Computed values

Calculations on C21H17ClFN3O2 in P1, triclinic with r²SCAN+rVV10 shifted to the HSE06 gap yield a direct absorption onset at α = 1 μm⁻¹ of 4.44 eV, a calculated onset energy in excess of the band gap E_g of 0.03 eV, a direct absorption onset at α = 10 μm⁻¹ of 4.48 eV, an absorption coefficient at 589 nm from direct transitions of 0.00 per μm and a maximum theoretical PV efficiency for a 0.5-micrometer-thick absorber (direct absorption only) of 0.0 %.
With r2SCAN, we obtain for HfZrSnN in P-6m2, hexagonal an EFG tensor eigenvalue V_zz for Hf of 6.98 ×10²¹ V/m², an asymmetry parameter of the electric field gradient at Hf of 0.00, a magnitude of the Hf quadrupole coupling constant of 569 MHz, a highest Hf NQR frequency of 122 MHz, an EFG tensor eigenvalue V_zz for Zr of 2.23 ×10²¹ V/m² and an asymmetry parameter of the electric field gradient at Zr of 0.00.
With r2SCAN, we obtain for ScAgGaSn in Pmmm an imaginary part of the interband dielectric function at 0.5 eV of 29, an imaginary part of the interband dielectric function at 0.75 eV of 34, an imaginary part of the interband dielectric function at 1 eV of 31, an imaginary part of the interband dielectric function at 1.25 eV of 34, an imaginary part of the interband dielectric function at 1.5 eV of 33 and an imaginary part of the interband dielectric function at 2 eV of 25.
With r2SCAN, we obtain for W12SiB6 in Im-3, cubic an average atomic basin volume of tungsten from Bader analysis of 14.2 Å3, an average atomic basin volume of silicon from Bader analysis of 13.2 Å3 and an average atomic basin volume of boron from Bader analysis of 8.4 Å3.
Calculations on LaAgIn in Imm2, orthorhombic with r2SCAN yield a La 5d PDOS per atom integrated over occupied states of 2.1, a centre of gravity of the occupied La 5d states with respect to the Fermi energy of -2.08 eV, a La 4f PDOS per atom integrated over occupied states of 0.2, a centre of gravity of the occupied La 4f states with respect to the Fermi energy of -1.33 eV, an Ag 4d PDOS per atom integrated over occupied states of 9.7 and a centre of gravity of the occupied Ag 4d states with respect to the Fermi energy of -5.07 eV.
In the lab, DyNiSb (F-43m) shows a band gap of 0.13 eV (quoted experiment). With r2SCAN, we obtain for DyNiSb in F-43m, cubic (remark: 4f levels left out) a calculated direct band gap of 1.33 eV, a calculated band gap with SOC of 0.40 eV and a calculated direct gap E_g,dir with spin-orbit coupling included of 1.24 eV.
With r²SCAN+U+rVV10, we obtain for Cs3KMn2Br8 in P-3m1 a basal-plane hole effective mass of 2.4 mₑ and a c-axis hole effective mass of 12 mₑ.
With r2SCAN, we obtain for Ti9O2N4 in P-3c1, trigonal an imaginary part of the interband dielectric function at 0.5 eV of 42, an imaginary part of the interband dielectric function at 0.75 eV of 37, an imaginary part of the interband dielectric function at 1 eV of 34, an imaginary part of the interband dielectric function at 1.25 eV of 31, an imaginary part of the interband dielectric function at 1.5 eV of 25 and an imaginary part of the interband dielectric function at 2 eV of 18.
Calculations on Na5ReN4 in Pmmn, orthorhombic with r2SCAN yield a hull distance of 0.0 meV atom⁻¹, a cohesive energy (E_coh) of 3.65 eV per atom, a crystallographic density D_x of 3.86 g/cm3 and a formation energy with SOC of -0.431 eV per atom.
Calculations on La2SeCl2 in R-3m, rhombohedral with r²SCAN+rVV10 yield a Fermi-level density of states of 0.44 per eV per atom.
With r2SCAN, we obtain for CrB-type ScGa an elastic constant C44 of 52.6 GPa, an elastic constant C55 of 86.9 GPa and an elastic constant C66 of 45.5 GPa.
With r2SCAN, we obtain for Hf5Ti in P-62m, hexagonal a volume of 22 Å³/atom.
With r2SCAN, we obtain for NbVCAs in P6_3mc, hexagonal an imaginary part of the interband dielectric function at 3 eV of 12 and an imaginary part of the interband dielectric function at 5 eV of 12.
Calculations on Mg2FeCoGe2 in Ibam with r2SCAN yield a calculated E_g of 0.0 eV.
Calculations on La2NiSnO6 in R-3, rhombohedral with r²SCAN+U yield a basal-plane hole effective mass of 1.2 mₑ and a c-axis hole effective mass of 1.0 mₑ.
With r2SCAN, we obtain for RbCoC4O4 in C2/c, monoclinic a hull distance of 257 meV atom⁻¹, a cohesive energy (E_coh) of 5.62 eV per atom and a crystallographic density D_x of 2.24 g/cm3.
With r2SCAN, we obtain for Hf3Zr3CuSb2 in P-62m, hexagonal a CIELAB lightness of 76, a colour parameter a* of -5, a CIELAB b* of 4 and a CIELAB chroma C* of 6.
Calculations on Sr3ZnRu2O9 in P2_1/c, monoclinic with r2SCAN yield an electron effective mass m_e* along the b direction of 3.7 mₑ, an electron effective mass along a direction 3° from [001] of 6.0 mₑ and an electron eff. mass (3° off the (100) normal) of 14 mₑ.
With r²SCAN+rVV10, we obtain for BaSr5S6 in C2/m, monoclinic a shear modulus of elasticity of 33.8 GPa, a Young's modulus E of 83.6 GPa, a Poisson's ratio ν of 0.24, a crystallographic density D_x of 3.78 g/cm3, a bulk modulus of 52.7 GPa and a universal elastic anisotropy index of 0.64.
With r2SCAN, we obtain for BaMgGa4 in P6/mmm, hexagonal a Ba 5p PDOS per atom integrated over occupied states of 5.9, a centre of gravity of the occupied Ba 5p states with respect to the Fermi energy of -13.73 eV, a Ga 4s PDOS per atom integrated over occupied states of 1.2, a centre of gravity of the occupied Ga 4s states with respect to the Fermi energy of -6.18 eV, a Ga 4p PDOS per atom integrated over occupied states of 2.5 and a centre of gravity of the occupied Ga 4p states with respect to the Fermi energy of -3.09 eV.
Calculations on C9H12BrN3O4S in P-1, triclinic with r²SCAN+SOC yield a hole-band spin splitting of 0.00 meV, a valence-band spin-splitting constant of 0.00 eV Å, a spin splitting Δ_CB of 0.00 meV and a spin-splitting coefficient α_CB of 0.00 eV Å.
With r2SCAN, we obtain for Ru-99 Mossbauer data on TaRu3Si2 in P4/mmm, tetragonal an average isomer shift relative to Ru metal of -0.30 mm/s.
With r2SCAN, we obtain for Yb2AlSi2 in P4/mbm, tetragonal an average Bader charge of Yb of 1.30 e, an average Bader charge of Al of 0.68 e and an average Bader charge of Si of -1.64 e.
Calculations on the 155Gd Mössbauer spectrum of Gd3Ag3Ge2Si in P-62m with r2SCAN yield a Gd isomer shift relative to the SmPd3 source of 0.47 mm/s and an asymmetry parameter of the electric field gradient at Gd of 0.47.
With r²SCAN+rVV10, we obtain for Hg3GaAsSCl4 in P6_3mc, hexagonal an average Bader charge of Hg of 0.36 e, an average Bader charge of Ga of 1.64 e, an average Bader charge of As of 0.21 e, an average Bader charge of S of -0.47 e and an average Bader charge of Cl of -0.62 e.
With r²SCAN+rVV10, we obtain for NH4CdBr3 in Pnma an EFG tensor eigenvalue V_zz for N of -0.25 ×10²¹ V/m², an asymmetry parameter of the electric field gradient at N of 0.53, a magnitude of the N quadrupole coupling constant of 0.124 MHz, a highest N NQR frequency of 0.110 MHz, an EFG tensor eigenvalue V_zz for Cd of -3.06 ×10²¹ V/m² and an asymmetry parameter of the electric field gradient at Cd of 0.89.
With r2SCAN, we obtain for HfZnGa6 in P4/mmm a Fermi-level density of states of 0.36 per eV per atom.
Calculations on Pd2SnSi in P21/m with r2SCAN yield an orbital-resolved DOS at E_F for Pd 4d (eV⁻¹ per Pd atom) of 0.17, an orbital-resolved DOS at E_F for Sn 5s (eV⁻¹ per Sn atom) of 0.081, an orbital-resolved DOS at E_F for Sn 5p (eV⁻¹ per Sn atom) of 0.30 and an orbital-resolved DOS at E_F for Si 3p (eV⁻¹ per Si atom) of 0.31.
Calculations on CsPdF6 in R-3m, rhombohedral with r2SCAN yield an elastic constant C11 of 32.3 GPa, an elastic constant C12 of 16.5 GPa, an elastic constant C13 of 5.9 GPa, an elastic constant C33 of 34.8 GPa, an elastic constant C44 of 0.4 GPa and an elastic constant C14 of -0.6 GPa.
Calculations on C7H6K3N3O4PbS3 in P2_1/m, monoclinic with r²SCAN+rVV10 yield a H 1s PDOS per atom integrated over occupied states of 0.6, an occupied H 1s band centre relative to the VBM of -4.84 eV, a S 3p PDOS per atom integrated over occupied states of 4.3 and an occupied S 3p band centre relative to the VBM of -1.77 eV.
With r2SCAN, we obtain for Pd2AuSn4 in R-3m, rhombohedral a Sn 5p PDOS per atom integrated over occupied states of 2.5 and a centre of gravity of the occupied Sn 5p states with respect to the Fermi energy of -3.44 eV.
With r2SCAN, we obtain for Fe2NiAuN in P4/mmm, tetragonal a volume of 12 Å³/atom.